{"formula": "Sr1 Zn5", "sg": "P6/mmm", "xc": "GGA-PBEsol", "E_f [eV atom⁻¹]": -0.2}
{"formula": "Al1 Cu1 Ti1 W1", "sg": "F-43m", "xc": "GGA-PBEsol", "E_f [eV atom⁻¹]": 0.1}
{"formula": "L12 PdCu3", "sg": "Pm-3m", "xc": "GGA-PBEsol", "E_f [eV atom⁻¹]": -0.1}
{"formula": "Ba3 Br2 N2 Sr1", "sg": "Pm", "xc": "GGA-PBEsol", "E_f [eV atom⁻¹]": -1.4}
{"formula": "TaVC2", "sg": "P-6m2", "xc": "SevenNet-l3i5 (machine-learned potential)", "E_f [eV atom⁻¹]": -0.2}
{"formula": "Ta2Si", "sg": "P-3m1", "xc": "GGA-PBE", "E_f [eV atom⁻¹]": 0.0, "experimental value": "Ta2Si (I4/mcm): formation enthalpy -125.6 kJ/mol (298 K)"}
{"formula": "Al1 N2 Sc1", "sg": "R-3m", "xc": "GGA-PBEsol", "E_f [eV atom⁻¹]": -1.7}
{"formula": "Al2 Ir1 Rh1", "sg": "P4/mmm", "case": "2/2 SL", "xc": "RPBE", "E_f [eV atom⁻¹]": -1.0}
{"formula": "Cd1 Pb3 Se4", "sg": "R-3m", "xc": "GGA-PBEsol", "E_f [eV atom⁻¹]": -0.5}
{"formula": "cristobalite-type BPO4", "xc": "GGA-PBEsol", "E_f [eV atom⁻¹]": -2.4}
{"formula": "ThCr2Si2-type BaCu2S2", "xc": "PET-OMat-S (machine-learned potential)", "E_f [eV atom⁻¹]": -0.9}
{"formula": "Al2 In1 P3", "sg": "I-4m2", "xc": "GGA-PBEsol", "E_f [eV atom⁻¹]": -0.4}
{"formula": "Mg1 Ni1 P1", "sg": "F-43m", "xc": "DFT-LDA", "E_f [eV atom⁻¹]": -0.5}
{"formula": "B1 C2 Sc2", "sg": "I4/mmm", "xc": "DFT-LDA", "E_f [eV atom⁻¹]": -0.6}
{"formula": "In1 N3 Sc2", "sg": "I4/mmm", "xc": "GGA-PBEsol", "E_f [eV atom⁻¹]": -1.3}
{"formula": "beta-AlPt", "xc": "GGA-PBEsol", "E_f [eV atom⁻¹]": -0.9, "experimental value": "AlPt (P213): formation enthalpy -199.9 kJ/mol (quoted from the de Boer and Pretorius compilations)"}
{"formula": "As2 Cu1 Y1", "sg": "P4/nmm", "xc": "GGA-PBEsol", "E_f [eV atom⁻¹]": -0.9}
{"formula": "PtSnO2", "sg": "R-3m", "xc": "r²SCAN", "E_f [eV atom⁻¹]": -0.7}
{"formula": "C2 Mo1 Nb1 Ta1", "sg": "R3m", "xc": "GGA-PBEsol", "E_f [eV atom⁻¹]": -0.5}
{"formula": "chalcopyrite GaAlAs2", "sg": "I-42d", "xc": "PET-OMAD-S (machine-learned potential)", "E_f [eV atom⁻¹]": -0.4}
{"formula": "C1 N2 Nb1 Zr2", "sg": "I4mm", "xc": "AM05", "remark": "doubtful: it includes the strain energy of another functional's geometry", "E_f [eV atom⁻¹]": -1.5}
{"formula": "Ga3 Pt2", "sg": "P-3m1", "xc": "GGA-PBEsol", "E_f [eV atom⁻¹]": -0.6}
{"formula": "Lu1 Ni2 Si2", "sg": "I4/mmm", "xc": "r²SCAN", "E_f [eV atom⁻¹]": -0.9}
{"formula": "CoNiSi4", "sg": "R-3m", "xc": "GGA-PBEsol", "E_f [eV atom⁻¹]": -0.6}
{"formula": "Cd1 Hg1 S2", "sg": "P3m1", "xc": "PBE+D4", "E_f [eV atom⁻¹]": -0.4}
{"formula": "C1 N2 Nb2 V1", "sg": "I4/mmm", "xc": "r²SCAN", "E_f [eV atom⁻¹]": -1.0}
{"formula": "C1 N2 Nb1 Ti2", "sg": "I4mm", "xc": "PET-OMAD-S (machine-learned potential)", "E_f [eV atom⁻¹]": -1.4}
{"formula": "CsCl-type IrAl", "xc": "GGA-PBEsol", "E_f [eV atom⁻¹]": -0.9, "experimental value": "formation enthalpy -185.5 kJ/mol, or -0.9613 eV/atom (powder, direct synthesis calorimetry)"}
{"formula": "Cs3 F4 K1", "sg": "Pm-3m", "xc": "GGA-PBEsol", "E_f [eV atom⁻¹]": -2.7}
{"formula": "Zn2SiO4", "sg": "Fd-3m", "xc": "GGA-PBEsol", "E_f [eV atom⁻¹]": -2.0, "experimental value": "Zn2SiO4 (R-3): formation enthalpy -1636.7 kJ/mol (298 K)"}
{"formula": "Li1 Pb2 Sn1", "sg": "Fm-3m", "xc": "PET-OMat-S (machine-learned potential)", "E_f [eV atom⁻¹]": -0.1}
{"formula": "Al1 Ga1 N3 Sc1", "sg": "P3m1", "xc": "PET-MAD-S 1.6 (machine-learned potential)", "E_f [eV atom⁻¹]": -1.3}